{"formula": "tetragonal Li2PbSiS4", "sg": "I-42m", "xc": "HSE06 hybrid DFT", "ΔE_f [eV per atom]": -1.0}
{"formula": "NaCdCl3", "sg": "R-3", "xc": "G0W0 from r²SCAN, before the exciton", "theoretical QP gap E_g (G₀W₀, no e–h interaction) [eV]": 6.58}
{"formula": "kappa-Ga2O3", "sg": "Pna21", "observed": "Ga2O3 (C2/m): volume = 10.44 Å³/atom (273 K, diffraction)", "xc": "r2SCAN meta-GGA", "mean atomic volume [Å³ per atom]": 10}
{"formula": "tetragonal KPt2In", "sg": "I-42d", "xc": "r2SCAN meta-GGA", "net magnetization [μ_B/atom]": 0.0}
{"formula": "cubic ScMoTcRu", "sg": "F-43m", "xc": "r2SCAN meta-GGA", "net magnetization [μ_B/atom]": 0.0}
{"formula": "rhombohedral KTaTe2", "sg": "R-3m", "xc": "r2SCAN meta-GGA", "ΔE_f [eV per atom]": -0.5}
{"formula": "NaMn2CuAs2", "sg": "P4/nmm", "xc": "r2SCAN meta-GGA", "current spin polarization P (maximized over direction) [%]": 0.0, "largest altermagnetic band splitting [eV]": 0.00, "average altermagnetic (AM) splitting of opposite-spin bands [eV]": 0.000, "E(lowest non-altermagnetic order) − E(lowest altermagnetic order) [meV per magnetic atom]": -0.6}
{"formula": "tetragonal Cu3FeS4", "sg": "I-42m", "observed": "Cu3FeS4 (idaite): density = 4.2 g/cm³ (specific gravity)", "xc": "r2SCAN meta-GGA", "ρ [g/cc]": 4.41, "energy relative to the most stable decomposition products [meV/atom]": 1, "energy of cohesion [eV per atom]": 3.93, "density of states at the Fermi level [per eV per atom]": 0.47}